Simulation summary

- BiK2LiF6 (#148): r²SCAN effective mass of electrons 1.80 m0
- CoLuSi (#129): PET-OMat-S (machine-learned potential) (remark: without LO-TO splitting) ω_max(Γ) 364 cm^-1
- Co3Zn (P-6m2): GGA-PBEsol volume 11 Å^3/atom
- Zn5Mg2S5Te2 (#160): r2SCANh+SOC calculated energy band gap 1.0 eV
- Ba2SnS3 (P-3m1): HSE calculated energy band gap 2.1 eV
- β-Si3N4: r²SCAN (remark: without LO-TO splitting) ω_max(Γ) 1069 cm^-1; vs measured: highest zone-centre phonon = 1047 cm⁻¹ (Raman)
- BiYNa2O4 (#10): GGA-PBEsol volume 14 Å^3/atom
- HgZn2SeTe2 (#8): MACE-MPA-0 (machine-learned potential) ΔHf -0.4 eV per atom
- AuRbCs3Br3 (#38): r²SCAN (remark: doubtful) effective mass of electrons 1.18 m0
- WCaO4 (#88): RS-DDH calculated energy band gap 6.7 eV
- ThSi2-type YSi2 (I41/amd), +1.5% biaxial strain in the (110) plane: optB88-vdW volume 20 Å^3/atom; vs measured: unstrained YSi2 (P6/mmm): volume = 17.71 Å³/atom (diffraction)
- Ag2Sc3In (#123): PET-MAD-S 1.6 (machine-learned potential) lowest zone-center optical phonon frequency (negative if imaginary) 73.79 cm^-1